[DFT (r2SCAN)] (11-20)-oriented wurtzite AlP surface in P6_3mc, no. 186, 15.5 Å thick: electron affinity χ = 3.74 eV
[LAK] Ru9Rh in P-6m2: density of electronic states g(E) within roughly 0.4 eV on either side of the Fermi level = 0.843 states/eV per atom
[DFT (PBEsol)] delafossite CuRhO2 in R-3m, Mn substituting for Rh, 1 in 7: lattice constant a = 3.050 angstrom, c lattice constant = 17.04 angstrom, mean distance between the dopant and its 6 nearest neighbours = 2.013 angstrom, change in average atomic volume = -0.819 %
[DFT (PBEsol)] L10 NiFe in P4/mmm, (110) surface, 8.7 Å film: magnetization M = 1.68 μB per atom
[DFT (PBEsol)] tetragonal TaP in I4_1md, no. 109: lattice constant a = 3.310 angstrom, c lattice constant = 11.29 angstrom, mass per unit volume = 11.38 g/cm^3, mean nearest-neighbour (NN) spacing = 2.512 angstrom, mean nearest-neighbour (NN) distance of tantalum for a coordination number of 6 = 2.517 angstrom; vs experiment: a = 3.32, c = 11.34 Å (body-centred tetragonal, non-centrosymmetric, single crystal, 300 K, x-ray diffraction), density = 11.15 g/cm³ (tetragonal, theoretical density)
[r2SCAN+D3(BJ)] orthorhombic Zr2TiSnN4Cl4 in Fmm2, no. 42, 2D sheet, 3-layer slab (remark: doubtful): electron affinity χ = 5.09 eV
[DFT (r2SCAN)] gray selenium (Se), Te on a lattice site, on 1 of 27 sublattice sites (remark: doubtful: it includes the strain energy of another functional's geometry): substitution energy E_sub = 0.04 eV
[DFT (PBEsol)] (010)-oriented monoclinic IrAgTe4 surface in P2_1/c, no. 14, 6.6 Å thick: electron affinity χ = 4.49 eV
[revPBE] orthorhombic Cr2O5 in Pmmn, no. 59 (remark: doubtful: it includes the strain energy of another functional's geometry): formation energy per atom = -1.64 eV/atom
[hybrid DFT (HSE06)] rhombohedral BiSbSeTe2 in R3m, no. 160, 2D sheet, 1-layer-thick film (remark: doubtful): ionization potential = 5.24 eV
[rev-vdW-DF2] trigonal MoSeTe in P-3m1, no. 164, 2D sheet, 3-layer slab (remark: doubtful): electron affinity χ = 3.90 eV
[DFT (PBE)] Pd3Zn in P63/mmc, (0001) surface, 9.0 Å film: density of electronic states g(E) within roughly 0.2 eV on either side of the Fermi level = 1.049 states/eV per atom
[DFT (LDA)] (110)-oriented CsCl-type TiFe surface, 8.2 Å thick: work function = 4.60 eV
[DFT (PBEsol)] WTi3C4 in R-3m, (11-20) surface, 4.6 Å film: surface energy σ = 3.77 J m⁻²
[PET-MAD-S 1.6 (machine-learned potential)] rhombohedral In2GaAl2Sb5 in R3m, no. 160: volume = 31.5 A^3/atom
[WC] cubic AlGa3P4 in P-43m, no. 215, Fe-on-Al substitution, on 1 of 4 sublattice sites (remark: doubtful: the moment doesn't fit the electron count, so bands are partly filled on this k-mesh): theoretical maximum bandgap in the neighbourhood of the Fermi energy = 0.395 eV, theoretical highest occupied to lowest unoccupied eigenvalue gap = 0.000 eV